Simulation summary

Crystal  Symmetry  Case  Theory  Remark  top zone-centre optical mode [cm-1]  experiment
TaHfN  P4/nmm  -  PET-OMAD-S (machine-learned potential)  without LO-TO splitting  494  -
Li2ZnOSe  P4/mmm  +1.2% uniaxial strain along [100]  MACE-MPA-0 (machine-learned potential)  without LO-TO splitting  501  -
CoPd₂Si₆  P3̄m1  -  MACE-MPA-0 (machine-learned potential)  doubtful: it relaxed to a cell whose proportions differ from the given one's by over 8%; without LO-TO splitting  358  -
Ba2OI2  Cmmm  -  MACE-MPA-0+D3(BJ) (machine-learned potential)  without LO-TO splitting  325  -
IrCo₂Ni  P4/mmm  under 16 GPa pressure  DFT (PBE)  without LO-TO splitting  276  -
GaAlAs2  P3m1  on the lattice of GaAlP2  DFT (PBEsol)  without LO-TO splitting  426  -
TaSiC₂  P3m1  -  PET-OMat-S (machine-learned potential)  without LO-TO splitting  790  -
ordered Cd₀.₅Zn₀.₅Se  P4̄m2  -  DFT (PBEsol)  without LO-TO splitting  202  -
wurtzite ZnO  P63mc  -1% uniaxial strain along [11-20]  Tersoff (force field)  without LO-TO splitting  676  unstrained ZnO (P63mc): highest zone-centre phonon = 551.7 cm⁻¹ (single crystal, 10 K, inelastic neutron scattering)
MgCd₂ZnS₄  R3m  -  SevenNet-0 (machine-learned potential)  without LO-TO splitting  337  -
cubic TiC  -  -  DFT (PBEsol)  without LO-TO splitting  540  -
hexagonal Li3P  P63/mmc  +1% biaxial strain in the (0001) plane  DFT (r2SCAN)  without LO-TO splitting  492  -
CoPdPt₂Ni₄  Pmmm  -  EAM (force field)  without LO-TO splitting  273  -
InAlGa₂O₆  Cm  -  DFT (PBEsol)  without LO-TO splitting  767  -
1T-PtSe₂  -  -  DFT-LDA  without LO-TO splitting  221  -
InGaNSb  Pm  -  PET-OMAD-S (machine-learned potential)  without LO-TO splitting  696  -
ordered Si₀.₃₇₅Ge₀.₆₂₅  P4̄3m  (001)-plane biaxial strain: -1%  Tersoff (force field)  without LO-TO splitting  448  -
hexagonal-diamond Ge  -  (0001)-plane biaxial strain: +1.5%  SevenNet-l3i5 (machine-learned potential)  without LO-TO splitting  216  unstrained Ge (4-layer polytype, P63/mmc): highest zone-centre phonon = 299 cm⁻¹ (powder, Raman)
LaTaO₄  P4̄m2  at the lattice parameters of LuTaO₄  DFT (PBEsol)  without LO-TO splitting  757  unstrained LaTaO4 (P21/c): highest zone-centre phonon = 832 cm⁻¹ (polycrystal, 97.5% dense, infrared reflectivity fit)
trigonal BaSi2  P-3m1  -  PET-MAD-S 1.6 (machine-learned potential)  without LO-TO splitting  415  BaSi2 (orthorhombic, Pnma): highest zone-centre phonon = 486 cm⁻¹ (film, Raman microscopy)
AlB2-type ScB₂  -  -  DFT (r2SCAN)  without LO-TO splitting  759  -
SiGe  R3m  -  DFT (PBE)  without LO-TO splitting  449  Si0.5Ge0.5 (diamond-type random alloy, Fd-3m): highest zone-centre phonon = 490 cm⁻¹ (film, 300 K, Raman scattering)
TiW  Cmmm  under biaxial strain of -3% in the (001) plane, other dimensions fixed  DFT (PBE)  without LO-TO splitting  263  -
L10 PtNi  P4/mmm  under 8 GPa pressure  AM05  without LO-TO splitting  265  -
ordered Ga₀.₅Al₀.₅P  P4̄m2  under 4.5 GPa pressure  DFT (r2SCAN)  without LO-TO splitting  466  -
GeNiSi  F4̄3m  at the lattice parameters of CoNiSi  PET-OMat-S (machine-learned potential)  without LO-TO splitting  328  -
cubic perovskite PbTiO₃  -  -  DFT (PBE)  without LO-TO splitting  463  PbTiO3 (tetragonal perovskite, P4mm): highest zone-centre phonon = 626.8 cm⁻¹ (ceramic, 300 K, unpolarised Raman)
In₅Al₂N₇  R3̄m  -  PET-MAD-S 1.6 (machine-learned potential)  without LO-TO splitting  642  -
PtCuGe2  Pnnm  -  PET-OMat-S (machine-learned potential)  without LO-TO splitting  259  -
HfSTe  -  two-dimensional (2D) nanosheet, ε_biax = +0.75% in plane  DFT (PBE)  without LO-TO splitting  293  -
Hf₂CoIr₃Si₄  C222  -  MACE-MPA-0 (machine-learned potential)  without LO-TO splitting  509  -
ordered GaSe₀.₇₅S₀.₂₅  P3m1  (0001)-plane biaxial strain: -3.6%  SevenNet-l3i5+D3(BJ) (machine-learned potential)  without LO-TO splitting  322  unstrained GaSe0.75S0.25 (alloy, P-6m2): highest zone-centre phonon = 324.9 cm⁻¹ (300 K, Raman scattering)